Simulation summary

manganese monophosphide (MnP) (Pnma), (0 0 1) face, film thickness 11.6 Å by r2SCAN (remark: doubtful: it includes the strain energy of another functional's geometry) -> surface energy γ 2.43 J/m²
titanium(IV) oxide (TiO$_{2}$) (Pnma), (0 0 1) face, film thickness 18.0 Å by PBEsol -> calculated energy gap 2.69 eV; vs experiment: bulk TiO2 (anatase, I41/amd): band gap 3.2 eV
tetragonal tin(II) oxide, isolated sheet, 5-layer stack by LDA -> average DOS within approximately ±0.2 eV of the Fermi level 0.036 states/eV per atom
Ru2CuAl6 (C2/m), (100) surface, 12.5 Å film by PBEsol -> surface energy γ 1.74 J/m²
hexagonal dipalladium silicide, (10-10) face, film thickness 11.3 Å by PBE -> nearest-neighbor distance averaged over all atoms 2.435 angstrom, distance between the top and bottom atomic planes of the slab 9.743 angstrom, shortest interatomic contact 2.379 angstrom
NbWGe$_{2}$Si$_{2}$ (C2/m), (1 0 0) face, film thickness 4.1 Å by PBEsol -> surface energy γ 1.90 J/m²
L12 Ni3Fe (Pm-3m) by EAM (force field) -> average volume per atom 11.1 Å³/atom; vs experiment: volume 11.14 Å³/atom (diffraction)
MgCdZn$_{2}$Se$_{4}$ (Pm), Ga incorporated on the Zn sublattice (site 2 of 2), 12.5% Ga substitution by revPBE -> calculated widest band gap in the vicinity of the Fermi level 0.982 eV, calculated gap between the highest occupied and lowest unoccupied levels 0.000 eV
CaCl2-type VO2 (Pnnm), neutral V vacancy, 24-atom cell, O-rich by PBE (remark: doubtful) -> defect formation energy -2.69 eV
InMn$_{2}$AlGe$_{2}$ (P4mm), Si incorporated on the Ge sublattice (next to 1 Al, 4 In and 4 Mn), 25% Si substitution by PBE -> average DOS within approximately ±0.4 eV of the Fermi level 0.526 states/eV per atom, spin polarization P close to the Fermi level -8.55 %, M$_{tot}$ per cell 8.081 μ_B, maximum local spin moment 2.079 μ_B
SnSiO4 (P21) by HSE06@PBE -> calculated energy gap 4.20 eV
Li$_{2}$Ag$_{2}$SO (Immm) by PBE -> density 4.348 g/cm^3, nearest-neighbor distance averaged over all atoms 2.104 angstrom, cell parameter a 4.125 angstrom, unit-cell parameter b 9.881 angstrom, c lattice constant 10.41 angstrom, average nearest-neighbor distance around O (CN = 6) 2.062 angstrom